Calculated properties

We ran MACE-MPA-0 (machine-learned potential) on a sheet of cadmium(II) chloride in R-3m, #166 (1-layer) (remark: doubtful: it includes the strain energy of another functional's geometry) and found that its ΔH_f is -1.22 eV/atom.
We ran DFT (r2SCAN) on the (100) surface of PtAuSn8 in C222 (9.7 Å film) (remark: doubtful: the cells may differ in a second way, such as a distortion that only some of them made, so their differences needn't come from the stated change) and found that its work function is 4.42 eV.
When the neutral Ti self-interstitial in C5Ti8 in R-3m, #166 (26-atom cell, C-rich growth conditions) is calculated with DFT (r2SCAN) (remark: doubtful: it includes the strain energy of another functional's geometry), the defect formation enthalpy ΔH_f is 7.14 eV.
We ran DFT (PBEsol) on In2Al2AsSb3 in Pm and found that its average volume per atom is 30.1 Å3/atom.
We ran DFT (PBE) on a neutral Ga vacancy in AuGaO2 in P63/mmc (32-atom cell, from the pure elements) and found that its defect formation enthalpy ΔH_f is 5.90 eV.
When a neutral Li vacancy defect (4-fold site) in AlAs2AuLi2 in R3m, #160 (24-atom supercell, referenced to the pure elements) is calculated with SevenNet-0 (machine-learned potential), the defect formation enthalpy ΔH_f is 0.91 eV.
We ran DFT (PBE) on zinc-blende aluminum nitride and found that its calculated lowest direct bandgap is 3.941 eV. When AlN (F-43m) is measured, the smallest direct gap is 5.93 eV (film, spectroscopic ellipsometry).
When a sheet of Bi2SeTe2 in R3m, #160 (1-layer) is calculated with optB88-vdW (remark: doubtful), the conduction band minimum below the vacuum level is 4.98 eV.
When AgCuSn in I4/mmm, #139 is calculated with PET-MAD-S 1.6 (machine-learned potential), the bulk modulus B_0 is 78 GPa.
We ran DFT (PBE) on theta-tantalum mononitride and found that its average volume per atom is 10.9 Å3/atom. As measured, it has a volume of 10.78 Å³/atom (diffraction).
When the (001) Ga2Ni3Sn2 surface in C2/m, #12 (14.7 Å thick layer) is calculated with DFT-LDA (remark: doubtful: it includes the strain energy of another functional's geometry), the surface energy σ is 1.06 J/m².
We ran rev-vdW-DF2 on boron thiophosphate in I222, #23 (+2.4% biaxial strain in the (001) plane) and found that its calculated width of the largest electronic gap close to E_F is 1.796 eV and its calculated electronic gap between occupied and empty levels is 1.796 eV. As measured, unstrained BPS4 (alloy, Ibam) has a band gap of 3.3 eV (UV-vis-NIR spectroscopy).
When Al6In2N12ScY3 in P31m, #157 is calculated with SCAN (remark: doubtful: it includes the strain energy of another functional's geometry), the ΔH_f is -1.26 eV/atom.
When the (10-10) AlCd surface in R-3m, #166 (5.1 Å thick layer) is calculated with DFT (PBEsol) (remark: doubtful), the D(E) averaged from about 0.2 eV below to about 0.2 eV above E_F is 0.273 states/eV per atom.
We ran Stillinger-Weber (force field) on the (10-10) surface of wurtzite HgS in P63mc (14.4 Å film) and found that its surface energy σ is 0.57 J/m².
We ran DFT (r2SCAN) on substitutional B on the C site in CN2Ta2Ti in Pm, #6 (dopant: B, 25%) and found that its lattice parameter along the a axis is 5.080 Å, its b-axis lattice constant is 2.895 Å, its unit-cell parameter c is 5.299 Å, its average of the 5 shortest interatomic distances from the doping site is 2.248 Å and its ΔV_atom/V_atom is 0.919 %.
We ran DFT (PBE) on the (10-10) C2GaNb surface in P63mc, #186 (8.9 Å thick layer) and found that its conduction band minimum below the vacuum level is 3.36 eV.
When a sheet of 2H-tungsten disulphide in P63/mmc, #194 (1-layer) is calculated with HSE06@PBE, the calculated E_gap is 2.42 eV. Measurements on WS2 (2H monolayer, P63/mmc) find an optical gap of 2.02 eV (monolayer, 300 K, photoluminescence).
When the (100) Br4F2Mg3 surface in I4/mmm, #139 (15.4 Å thick layer) is calculated with DFT (PBEsol), the ionization potential is 7.36 eV.
When the (100) surface of PtPdSi in I-4m2 (10.1 Å film) is calculated with DFT (PBEsol) (remark: doubtful), the D(E) averaged from about 0.2 eV below to about 0.2 eV above E_F is 0.348 states/eV per atom.
When a neutral Ga vacancy in GaAlS3 in R3c (40-atom cell, from the pure elements) is calculated with MACE-MPA-0+D3(BJ) (machine-learned potential), the defect formation enthalpy ΔH_f is 3.18 eV.
When the (11-20) MnS2Zn surface in P3m1, #156 (5.8 Å thick layer) is calculated with DFT (r2SCAN) (remark: not the ground state), the surface energy σ is 0.55 J/m².
We ran DFT (PBEsol) on ordered Hf0.25Zr0.75N in Pm-3m, #221 and found that its polycrystalline longitudinal sound velocity is 7.396 km s⁻¹, its transverse acoustic velocity v_T in polycrystalline form is 4.269 km s⁻¹ and its Debye temperature from elastic wave velocities is 621.7 K.
When a neutral C vacancy in GeSiC2 in P-4m2 (32-atom cell, from the pure elements) is calculated with PET-OMat-S+D3(BJ) (machine-learned potential), the defect formation enthalpy ΔH_f is 2.96 eV.